Experimentally, Fe3Al (Fm-3m) has an ordered moment of 2.14 μB (for Fe, Fe I site). AM05 predicts that Fe3Al (Fm-3m) has a μ_spin(Fe) of 2.35 μB.
When FeCl2 (R-3m) is measured, the ordered moment is 4.4 μB (hexagonal, for Fe, neutron diffraction). DFT-r2SCAN predicts that lawrencite (FeCl2) (R-3m) has a μ_spin(Fe) of 3.54 μB.
When KFeO2 (Pbca) is measured, the ordered moment is 3.91 μB (for Fe). vdW-DF3-opt2 predicts that KFeO2 (Pbca, no. 61) has a μ_spin(Fe) of 3.14 μB.
BEEF-vdW predicts that Fe2CoGa (F-43m, no. 216) has a μ_spin(Fe) of 2.64 μB and a μ_spin(Co) of 1.30 μB.
Experimentally, Fe2MnSi (Fm-3m) has an ordered moment of 2.3 μB (L2_1 full Heusler, for Mn, neutron diffraction). vdW-DF-cx gives Fe2MnSi (Fm-3m) a μ_spin(Fe) of 0.51 μB and a μ_spin(Mn) of 2.44 μB.
AM05 gives Fe2MnGa (Fm-3m, no. 225) a μ_spin(Fe) of 0.00 μB and a μ_spin(Mn) of 2.21 μB.
Experimentally, FeV2O4 (Fd-3m) has an ordered moment of 0.85 μB (spinel, for V). DFT (LDA) predicts that spinel FeV2O4 has a μ_spin(Fe) of 2.76 μB and a μ_spin(V) of 0.68 μB.
revPBE+D3 predicts that CdFe2O4 spinel ferrite has a μ_spin(Fe) of 3.65 μB.
Experimentally, Y3Fe5O12 (Ia-3d) has an ordered moment of 3.75 μB (garnet, for Fe, octahedral (a) site, polarized neutron diffraction). vdW-DF2 predicts that Y3Fe5O12 (Ia-3d, no. 230) has a μ_spin(Fe) of 3.56 μB.
BEEF-vdW predicts that PbO-type FeSe has a μ_spin(Fe) of 2.72 μB.
RPBE gives orthorhombic FeSi2 a μ_spin(Fe) of 0.00 μB.
When FeGe (P213) is measured, the ordered moment is 1 μB (for Fe). vdW-DF3-opt2 gives cubic FeGe a μ_spin(Fe) of 1.12 μB.
r2SCAN+D4 predicts that TmFeO3 (Pnma) (remark: 4f moments left out) has a μ_spin(Fe) of 3.79 μB.
As measured, Fe2Mo3O8 (P63mc) has an ordered moment of 4.6 μB (for Fe, 4.2 K, neutron powder diffraction). vdW-DF2 predicts that Fe2Mo3O8 (P63mc) has a μ_spin(Fe) of 3.32 μB and a μ_spin(Mo) of 0.05 μB.
Experimentally, FeO (Fm-3m) has an ordered moment of 4.03 μB (for Fe, for the composition Fe₀.₉₉O, at 8 K, by neutron diffraction, on a powder). r2SCAN+rVV10 gives FeO (Fm-3m) a μ_spin(Fe) of 3.46 μB.
In the lab, BiFeO3 (R3c) shows an ordered moment of 4.11 μB (rhombohedrally distorted perovskite, single crystal, for Fe). B3LYP gives rhombohedral BiFeO3 (R3c) a μ_spin(Fe) of 3.85 μB.
Experiment gives Fe2GeO4 (Fd-3m) an ordered moment of 4.05 μB (for Fe, 1.8 K, neutron powder diffraction). HSEsol gives Fe2GeO4 (Fd-3m) a μ_spin(Fe) of 3.46 μB.
Measurements on CuFeO2 (R-3m) find an ordered moment of 4.4 μB (delafosite, for Fe). DFT-PBE gives delafossite CuFeO2 (R-3m, no. 166) a μ_spin(Fe) of 3.59 μB.
When Fe2P (P-62m) is measured, the ordered moment is 2.2 μB (for Fe, the largest, at the site with five P neighbours, by neutron diffraction). HSEsol predicts that barringerite (Fe2P) has a μ_spin(Fe) of 2.98 μB.
DFT (LDA) predicts that PrFe4P12 (Im-3, no. 204) (remark: 4f moments left out) has a μ_spin(Fe) of 0.00 μB.
As measured, CuFe2S3 (Pnma) has an ordered moment of 3.2 μB (orthorhombic cubanite, single crystal, for Fe, neutron diffraction). MS2 predicts that cubanite (CuFe2S3) (Pnma, no. 62) has a μ_spin(Fe) of 3.14 μB.
Experiment gives FeBr2 (P-3m1) an ordered moment of 4.4 μB (hexagonal, for Fe, neutron diffraction). PBE+U gives FeBr2 (P-3m1, no. 164) a μ_spin(Fe) of 3.61 μB.
Measurements on FeF2 (P42/mnm) find an ordered moment of 4 μB (for Fe, 23 K). r2SCAN+rVV10 gives rutile FeF2 a μ_spin(Fe) of 3.38 μB.
vdW-DF-cx gives frohbergite (FeTe2) a μ_spin(Fe) of 0.00 μB.